Simulation summary

According to GGA-PBEsol, NbP (niobium phosphide) (P-6m2) has a calculated energy band gap of 0.0 eV. Experiment gives NbP (I41md) a band gap of 0 eV (a metal, no gap). At the WC level, CaMnSO<sub>2</sub> (P4/mmm) (pressurized to 6 GPa) shows a calculated energy band gap of 0.0 eV. At the HSE06@PBE level, HfSe<sub>2</sub> (hafnium selenide) (P2<sub>1</sub>/c) shows a calculated energy band gap of 1.4 eV. When HfSe2 (P-3m1) is measured, the band gap is 1.13 eV. At the HSE06@PBE level, CaGa<sub>4</sub>O<sub>7</sub> (calcium gallium oxide) (C2/c) (ε<sub>biax</sub> = +1% in the (001) plane) shows a calculated energy band gap of 4.1 eV.